At the PBE level, tetragonal In1 N4 Sc2 Y1 in I$\bar{4}$m2 ((110)-plane biaxial strain: +1.2%) shows an energy difference ΔE with respect to the unstrained lattice of 4.085 meV/atom and an avg. in-plane stress (+ = tension) of 4.381 GPa.

According to PBE+U, RbNiCrF6 in Imma has a unit-cell parameter a of 7.291 Å, a length of lattice vector b of 7.383 Å and a length of lattice vector c of 10.42 Å.

According to PBE, Sc2InAlO6 in R3 has a ΔH$_f$ of -2.86 eV/atom.

At the PBE level, monoclinic Cu7 K1 O4 in C2/m shows a ΔH$_f$ of -0.48 eV/atom.

At the r2SCAN level, monoclinic Cd6 S3 Se2 Te1 in Cm ((001)-plane biaxial strain: +1%) shows a calculated lowest direct bandgap of 0.976 eV.

According to PET-OMat-S (machine-learned potential), monoclinic Co6 Pd1 in C2/m ((100)-plane biaxial strain: -1%) has an energy difference ΔE with respect to the unstrained lattice of 1.717 meV/atom and an avg. in-plane stress (+ = tension) of -2.484 GPa.

At the SevenNet-l3i5 (machine-learned potential) level, trigonal Bi1 Mg2 Sb1 Yb1 in P3m1 (-1.5% [0001] uniaxial strain) shows an average volume per atom of 29.4 Å³/atom.

At the PBE+D3(BJ) level, α-PtO2 in P-3m1 shows a calculated band gap of 1.31 eV. Experimentally, PtO2 (P-3m1) has a band gap of 1.3 eV (film, optical).

According to rev-vdW-DF2, orthorhombic C1 Pb1 Si1 Sn1 in Pmm2 has an average volume per atom of 22.7 Å³/atom.

At the HSE06@PBE level, orthorhombic Al3 La2 O9 Y1 in Cmmm shows a calculated band gap of 4.94 eV.

According to r2SCAN, orthorhombic N2 Ta1 W1 in Imm2 has a density of states within about 0.2 eV of the Fermi energy of 0.337 states/eV per atom and an average v$_F$ of 5.553 10⁵ m/s.

According to MS2, tetragonal Bi2 O1 Si2 in I4/mmm has a density of states within about 0.2 eV of the Fermi energy of 0.354 states/eV per atom.

According to SevenNet-0 (machine-learned potential), rhombohedral Al1 In1 O3 in R32 has a min. optical phonon freq. at Γ (imag. as negative) of 140.2 1/cm.

According to r2SCAN+rVV10, tetragonal Al1 La1 Lu2 O6 in I4/m (remark: doubtful) has a harmonic mean of the directional hole effective masses of 1.548 m₀.

At the PBEsol level, Hg4PTe2Br in Pmm2 (on the lattice of Cd4PTe2Br) (remark: doubtful) shows a density of states within about 0.2 eV of the Fermi energy of 0.012 states/eV per atom.

At the PET-OMat-S (machine-learned potential) level, tetragonal iron in I4/mmm (remark: doubtful) shows an average volume per atom of 10.3 Å³/atom. When Fe (Im-3m) is measured, the volume is 11.78 Å³/atom (diffraction).

According to GW (G₀W₀@PBE), 2H-CuScO2 in P63/mmc has a calculated lowest direct bandgap of 3.493 eV. In experiments on CuScO2 (3-layer polytype, R-3m), the optical gap is 3.88 eV (powder, UV-vis absorption spectra).

At the PET-OMat-S (machine-learned potential) level, beta-mercury (remark: doubtful: it relaxed to a cell whose proportions differ from the given one's by over 8%) shows a second-order elastic constant C$_{44}$ of 2.15 GPa, a ν (Hill average) of 0.374, a longitudinal wave speed c$_L$ in a polycrystal of 0.736 km/s, a shear sound speed (polycrystalline) of 0.330 km/s and an elastic Debye temperature θ$_D$ of 35.59 K. Measurements on Hg (I4/mmm) find a Debye temperature of 93 K (β (tetragonal)). Measurements on Hg (solid, R-3m) find a Poisson's ratio of 0.364 (83 K) and a longitudinal speed of sound of 1.7 km/s (solid, probably near melting point).

According to PBE, orthorhombic Cu3 Mn1 in Cmmm (remark: not the ground state) has a net magnetic moment μ of 0.88 μ_B/atom.

At the optB88-vdW level, TiNbAl6 in Cmmm (-0.5% uniaxial strain along [100]) shows an average volume per atom of 16.2 Å³/atom.

According to WC, Ti2GeO6 in C222 has a calculated lowest direct bandgap of 3.733 eV.

According to PBE+D3(BJ), hexagonal Mo1 S1 Se1 in P$\bar{6}$m2 (remark: without LO-TO splitting) has an ω$_{max}$(Γ) of 455 1/cm. Experiment gives Mo1 S1 Se1 (Janus 2H-type monolayer, P3m1) a highest zone-centre phonon of 444 cm⁻¹ (monolayer, 10 K, Raman).

At the PBE level, β′-AgZn in Pm$\bar{3}$m shows a second-order elastic constant C$_{44}$ of 54.31 GPa and a ν (Hill average) of 0.393. Experiment gives AgZn (Pm-3m) a C44 of 54.8 GPa (ultrasonic pulse-echo data of Matsuo 1980).

At the GFN1-xTB (tight binding) level, trigonal S1 Se1 Ti1 in P$\bar{3}$m1 (remark: doubtful: it relaxed to a cell whose proportions differ from the given one's by over 8%) shows an electronic DOS g(E$_F$) of 0.478 states/eV per atom.